Calculated properties

Task: estimate the HSE06 result for Sr2La3Nb3O14 (C2).
Answer: calculated band gap 4.80 eV

Task: estimate the HSE06 result for orthorhombic GeSe.
Answer: calculated band gap 1.43 eV
In experiments on it, the band gap is 1.2 eV (optical).

Task: estimate the HSE06 result for CuCl2 (Pbca).
Answer: calculated band gap 2.59 eV

Task: estimate the HSE06 with spin-orbit coupling result for Pb2CdS3 (P-3m1).
Answer: calculated band gap 0.99 eV

Q: What does r²SCAN give for Na4Pd2O (I4/mmm)?
A: The calculated band gap is 0.00 eV.

Task: estimate the HSE06 result for Li2BiInS4 (P2/c).
Answer: calculated band gap 1.40 eV

Q: What does HSE06 give for ordered CdTe0.8S0.2 (R3m)?
A: The calculated band gap is 1.17 eV.

Task: estimate the PBEsol result for U2Mo2C3 (C2/m).
Answer: calculated band gap 0.00 eV